Within HSEsol, Zn3S2Te (P3m1) (-1% biaxial strain in the (0001) plane) is found to have a computed energy gap of 1.2 eV. Within B3LYP, monoclinic RbOH (No. 11) ((001)-plane biaxial strain: +1.6%, cell clamped out of plane) is found to have a computed Eg^dir of 4.870 eV. Within rSCAN, hexagonal LuCl3 (No. 176) (keeping the LaCl3 lattice) is found to have a computed energy gap of 4.9 eV. CdI2-type HfSe2 (+2.4% [11-20]/[0001] shear strain) was studied in r2SCAN+rVV10, where its hole effective mass (harmonic mean over directions) equals 0.370 m0. Within SevenNet-0 (machine-learned potential), tetragonal MgHfO3 (No. 140) is found to have a formation energy of -2.9 eV atom⁻¹. Within GGA-PBEsol, SrZrSi2 (Amm2) (+0.5% biaxial strain in the (001) plane) is found to have a longest Zr–X distance (X = first-shell neighbor) of 2.828 Å and a lattice strain perpendicular to the (001) planes of -0.729 %. Within MACE-MPA-0 (machine-learned potential), hexagonal CaCdZn10 (No. 191) is found to have a stiffness matrix element C44 of 17.73 GPa, a Poisson's ratio (Hill) of 0.350, a longitudinal wave velocity of the polycrystalline aggregate of 3.502 km s⁻¹, a S-wave velocity of the polycrystalline material of 1.684 km s⁻¹ and a Debye temperature ΘD from the average sound velocity of 217.5 K. Within GGA-PBEsol, Sc3AlN4 (R-3m) is found to have a stiffness matrix element C44 of 149.5 GPa. orthorhombic ZnGaAlO4 (No. 74) ((001)-plane biaxial strain: +1%, cell clamped out of plane) was studied in GGA-PBEsol, where its effective mass of electrons equals 0.28 m0. hexagonal TaSiC2 (No. 186) was studied in GGA-PBE, where its mean atomic volume equals 12 Å³/atom. Within HSE06@PBE, W3MoO12 (P4/mmm) is found to have a computed Eg^dir of 1.875 eV. A nanosheet of GaSe was studied in PET-OMat-S+D3(BJ) (machine-learned potential) (remark: without LO-TO splitting), where its maximum zone-center phonon frequency (no LO-TO splitting) equals 302 cm-1. orthorhombic CuSiO3 (No. 31) was studied in SevenNet-l3i5 (machine-learned potential), where its formation energy equals -1.7 eV atom⁻¹. Measurements on Ca (Fm-3m) find a volume of 43.63 Å³/atom (299 K, diffraction). Within r²SCAN, hexagonal close-packed Ca is found to have a mean atomic volume of 43 Å³/atom. rhombohedral AlB3N4 (No. 160) (at 4.5 GPa) was studied in GGA-PBE, where its mean atomic volume equals 7 Å³/atom. Au4Al5Ga3 (P-42m) (P-42m order with 42% unlike pairs) was studied in GGA-PBE, where its formation energy equals -0.4 eV atom⁻¹. In the lab, unstrained GaP (zincblende, F-43m) shows a shear modulus of 58 GPa (isotropic polycrystal average), a Young's modulus of 142.9 GPa (isotropic polycrystal average) and a Poisson's ratio of 0.307. GaP (keeping the InP lattice) was studied in GGA-PBE (remark: doubtful), where its Hill shear modulus equals 32.80 GPa, its polycrystalline Young's modulus (Hill) equals 65.54 GPa, its stiffness matrix element C11 equals 61.73 GPa, its stiffness matrix element C12 equals 1.86 GPa, its stiffness matrix element C44 equals 34.86 GPa and its Poisson's ratio (Hill) equals -0.001. Within GGA-PBE, trigonal Zn2HgSTe2 (No. 156) is found to have a Hill shear modulus of 16.72 GPa, a polycrystalline Young's modulus (Hill) of 44.43 GPa, a stiffness matrix element C11 of 64.84 GPa, a stiffness matrix element C12 of 32.03 GPa, a stiffness matrix element C13 of 28.23 GPa and a stiffness matrix element C33 of 84.69 GPa. monoclinic Ga3AlO6 (No. 8) (-1% (001) biaxial strain) was studied in GGA-PBEsol, where its longest Ga–X distance (X = first-shell neighbor) equals 2.052 Å and its lattice strain perpendicular to the (001) planes equals 0.660 %. Within MACE-MPA-0 (machine-learned potential), trigonal InGa3Al2N6 (No. 156) is found to have a formation energy of -0.7 eV atom⁻¹. Within WC, rhombohedral Ti4CrN5 (No. 166) is found to have a density of states within about 0.2 eV of the Fermi energy of 0.434 states/eV per atom, a spin polarization near the Fermi level of -1.83 % and a largest atomic spin magnetic moment of 1.960 μB. Within GGA-PBEsol, tetragonal Sr2HfSnO6 (No. 87) is found to have an effective mass of electrons of 0.37 m0. A nanosheet of Hf3TiS8 (in-plane strain: +2%, biaxial) was studied in GGA-PBE, where its ionization potential equals 6.3 eV. In experiments on unstrained LiNbO3 (R3c), the smallest direct gap is 4.3 eV (single crystal, 298 K, direct transition). paraelectric LiNbO3 (+1.5% (0001) biaxial strain) was studied in MS2, where its computed Eg^dir equals 2.781 eV.